First-principles data

Task: estimate the PBE+D3(BJ) result for orthorhombic B2NSb (Amm2, #38) (remark: doubtful).
Answer: electronic density of states near the Fermi level (within about 0.4 eV) 0.279 states/eV per atom

Q: What does MS2 give for hexagonal Zr4Al3C6 (P63/mmc, #194)?
A: The electronic density of states near the Fermi level (within about 0.4 eV) is 0.088 states/eV per atom.

Q: What does PBEsol give for monoclinic Ge3Si8C (Cm, #8) (-4.5% [100] uniaxial strain, lateral dimensions fixed)?
A: The electronic density of states near the Fermi level (within about 0.4 eV) is 0.099 states/eV per atom, the energy difference ΔE with respect to the unstrained lattice is 12.59 meV per atom and the σ_uniaxial (tensile > 0) is -4.564 GPa.

Task: estimate the rSCAN result for rhombohedral Li2MnTa3O8 (R3m, #160).
Answer: electronic density of states near the Fermi level (within about 0.4 eV) 0.276 states/eV per atom, spin polarization near the Fermi level 8.03 % and highest spin magnetic moment among all atomic sites 4.311 μB

Q: What does PBE give for monoclinic NbO2 (C2/m, #12) (fixed VO2 cell)?
A: The electronic density of states near the Fermi level (within about 0.4 eV) is 0.125 states/eV per atom.

Q: What does PBE+D3(BJ) give for Mo2VReS8 (Pmm2) (+3% biaxial strain in the (010) plane)?
A: The electronic density of states near the Fermi level (within about 0.4 eV) is 0.393 states/eV per atom, the energy difference ΔE with respect to the unstrained lattice is 20.18 meV per atom and the average in-plane stress (tensile positive) is 6.461 GPa.

Q: What does PBEsol give for MgZn2-type ScRu2 (biaxially strained by +2.25% in the (10-10) plane, cell otherwise fixed)?
A: The electronic density of states near the Fermi level (within about 0.4 eV) is 1.060 states/eV per atom, the energy difference ΔE with respect to the unstrained lattice is 20.55 meV per atom and the average in-plane stress (tensile positive) is 9.051 GPa.

Q: What does PBEsol give for tetragonal Mn3CoCu2Al6 (P4/mmm, #123)?
A: The electronic density of states near the Fermi level (within about 0.4 eV) is 0.485 states/eV per atom, the spin polarization near the Fermi level is -23.67 % and the highest spin magnetic moment among all atomic sites is 2.037 μB.

Q: What does LDA give for monoclinic Sn5Cd3O8 (Cm, #8) (fixed Sn5Ge3O8 cell)?
A: The electronic density of states near the Fermi level (within about 0.4 eV) is 0.208 states/eV per atom.

Task: estimate the r²SCAN result for pyrite CoS2 (ferromagnetic).
Answer: electronic density of states near the Fermi level (within about 0.4 eV) 0.334 states/eV per atom, spin polarization near the Fermi level 91.15 % and highest spin magnetic moment among all atomic sites 0.940 μB
When CoS2 (pyrite, Pa-3) is measured, the ordered moment is 0.9 μB (for Co, 2 K).

Task: estimate the LDA result for monoclinic Mn5S8 (C2/m, #12).
Answer: electronic density of states near the Fermi level (within about 0.4 eV) 0.770 states/eV per atom, spin polarization near the Fermi level -1.41 % and highest spin magnetic moment among all atomic sites 1.775 μB

Task: estimate the PBEsol result for Mo3CrN4 (C2/m) (at 15 GPa).
Answer: electronic density of states near the Fermi level (within about 0.4 eV) 0.521 states/eV per atom and highest spin magnetic moment among all atomic sites 0.731 μB

Task: estimate the LDA result for monoclinic ordered PtGe0.375Si0.625 (Pm, #6) (applied [010]–[100] shear of +3%).
Answer: electronic density of states near the Fermi level (within about 0.4 eV) 0.254 states/eV per atom, energy difference ΔE with respect to the unstrained lattice 2.539 meV per atom and shear stress 1.821 GPa

Q: What does PBE give for Ti3Ta5C4 (P3m1)?
A: The electronic density of states near the Fermi level (within about 0.4 eV) is 0.643 states/eV per atom.

Task: estimate the r²SCAN result for Al4Hf3C6 (R-3m) (+1.5% biaxial strain in the (0001) plane) (remark: doubtful: the k-mesh, or the interpolation on it, may be too coarse).
Answer: electronic density of states near the Fermi level (within about 0.4 eV) 0.131 states/eV per atom

Task: estimate the LDA result for trigonal Sn2Si4C3Ge3 (P3m1, #156) (biaxially strained by +3.6% in the (0001) plane, cell otherwise fixed).
Answer: electronic density of states near the Fermi level (within about 0.4 eV) 0.172 states/eV per atom